Calculated properties

[PET-MAD-S 1.6 (machine-learned potential)] Pd2In3 [P-3m1, trigonal]: cell volume per atom = 19.9 A^3/atom
[r2SCAN] Pb3ZrTi2O9 [Pmm2], -1% biaxial strain in the (001) plane: unit-cell parameter a = 3.940 angstrom, b-axis lattice constant = 11.71 angstrom, length of lattice vector c = 4.419 angstrom, density = 7.757 g/cc, mean distance to the closest neighbouring atom = 2.018 angstrom, shortest Ti–neighbor distance in the first coordination shell = 1.758 angstrom
[PBE] HfTa3Si3Ge [Pm]: formation energy per atom = -0.41 eV/atom
[PBE+D3(BJ)] Nb3Br8 [R-3m, rhombohedral], (0001)-plane biaxial strain: +2%: unit-cell parameter a = 7.195 angstrom, length of lattice vector c = 38.20 angstrom, density = 5.340 g/cc, mean distance to the closest neighbouring atom = 2.631 angstrom, shortest Nb–neighbor distance in the first coordination shell = 2.566 angstrom, distance from Nb to its farthest first-shell neighbor = 2.898 angstrom; vs experimental value: unstrained Nb3Br8 (R-3m): a = 7.08, c = 38.975 Å (diffraction); unstrained Nb3Br8 (β, R-3m): density = 5.404 g/cm³ (X-ray density)
[PET-OMAD-S (machine-learned potential)] Hf3Zr2N5 [R-3m] (remark: without LO-TO splitting): highest Γ-point phonon frequency = 566 cm-1
[MACE-MPA-0 (machine-learned potential)] CdHg4S5 [I-4m2]: single-crystal elastic constant C44 = 23.85 GPa, Poisson's ratio (Voigt–Reuss–Hill average) = 0.361, longitudinal wave velocity of the polycrystalline aggregate = 3.227 km/s, S-wave velocity of the polycrystalline material = 1.504 km/s, Debye characteristic temperature from elastic data = 168.2 K
[r2SCAN+D3(BJ)-ATM] α-MgCl2: calculated minimum direct band gap = 6.446 eV; vs experimental value: band gap = 9.2 eV
[rev-vdW-DF2] Cu2SeI2 [Pmmm, orthorhombic]: density = 4.988 g/cc, mean distance to the closest neighbouring atom = 2.453 angstrom, unit-cell parameter a = 3.933 angstrom, b-axis lattice constant = 3.969 angstrom, length of lattice vector c = 9.807 angstrom, mean distance between the iodine site and the 2 closest atoms = 2.548 angstrom
[r2SCAN] ReMoO6 [P4/mmm, tetragonal], +2% (001) biaxial strain, out-of-plane dimension fixed: calculated band gap = 0.00 eV
[GFN1-xTB (tight binding)] NbWS3Se [P3m1, trigonal], (0001)-plane biaxial strain: +1.2%: cell volume per atom = 17.4 A^3/atom
[PBEsol] NbMoN2 [P-6]: cell volume per atom = 10.9 A^3/atom
[PBE] Sc2Fe7P4 [Pmn21, orthorhombic]: cell volume per atom = 12.5 A^3/atom
[MACE-MPA-0 (machine-learned potential)] ordered Sn0.5Ge0.5Pb2 [P3m1, trigonal], pressure: 1.5 GPa: cell volume per atom = 36.0 A^3/atom
[r2SCAN] PtZrTiS6, sheet: hole conductivity effective mass (directional harmonic mean) = 0.452 mₑ
[PBE0] CuInHfTiO6 [R3, rhombohedral]: calculated minimum direct band gap = 3.225 eV
[HSE06@PBE] HfSnGe2O8 [I-4, tetragonal], +1.6% uniaxial deformation along [001], cell otherwise fixed: calculated band gap = 4.05 eV
[LDA] WGeSi [Cmcm, orthorhombic]: unit-cell parameter a = 4.587 angstrom, b-axis lattice constant = 7.965 angstrom, length of lattice vector c = 4.583 angstrom, density = 11.29 g/cc, mean distance to the closest neighbouring atom = 2.617 angstrom, shortest W–neighbor distance in the first coordination shell = 2.620 angstrom
[r2SCAN] ordered Sn0.5Si0.5O2 [P2, monoclinic] (remark: without LO-TO splitting): highest Γ-point phonon frequency = 1078 cm-1
[PBE] VReTe4, free-standing 2D crystal: E_vac − E_CBM = 4.18 eV
[r2SCAN] RuO4 [C2/c, monoclinic] (remark: doubtful): hole conductivity effective mass (directional harmonic mean) = 4.441 mₑ
[PET-OMAD-S (machine-learned potential)] Sn2C5Si [R3m]: single-crystal elastic constant C44 = 39.52 GPa, Poisson's ratio (Voigt–Reuss–Hill average) = 0.363, longitudinal wave velocity of the polycrystalline aggregate = 6.148 km/s, S-wave velocity of the polycrystalline material = 2.847 km/s, Debye characteristic temperature from elastic data = 414.5 K
[PBE+D3(BJ)] Nb3SnS8 [Imm2] (remark: doubtful): density of electronic states g(E) within roughly 0.4 eV on either side of the Fermi level = 0.561 states/eV per atom
[PET-OMat-S (machine-learned potential)] IrPdSi2 [Pmc21, orthorhombic]: cell volume per atom = 14.8 A^3/atom
[PBE] Ge2Au2Te5 [P3m1, trigonal], P3m1 configuration, 14% heteroatomic pairs (remark: doubtful: it includes the strain energy of another functional's geometry): formation energy per atom = -0.04 eV/atom
[PET-OMAD-S (machine-learned potential)] fluorite-type AuAl2: cell volume per atom = 18.0 A^3/atom; vs experimental value: volume = 18.00 Å³/atom (diffraction)
[r2SCAN] Li6MnO4 [P63mc, hexagonal]: maximum local spin moment = 3.623 μ_B
[PET-OMat-S (machine-learned potential)] ZrNb2TaSi8 [C222, orthorhombic]: lowest zone-center optical phonon frequency (negative if imaginary) = 113.5 cm-1
[vdW-DF-cx] TiO2(B), -1.5% uniaxial deformation along [010] (remark: doubtful): hole conductivity effective mass (directional harmonic mean) = 3.823 mₑ; vs experimental value: unstrained TiO2 (anatase, I41/amd): hole mass = 0.8 m_e
[LDA] ZrTi3Si4 [Pm]: density of electronic states g(E) within roughly 0.2 eV on either side of the Fermi level = 0.300 states/eV per atom
[LDA] K5AgS3 [P-62m, hexagonal]: cell volume per atom = 30.1 A^3/atom
[AM05] TiVO4 [Imm2]: density of electronic states g(E) within roughly 0.2 eV on either side of the Fermi level = 0.524 states/eV per atom, spin polarisation near the Fermi level = 91.04 %, maximum local spin moment = 0.938 μ_B
[PBE+D3(BJ)] ordered HfS1.75Se0.25 [P3m1, trigonal], (0001)-plane biaxial strain: -0.75%: cell volume per atom = 21.8 A^3/atom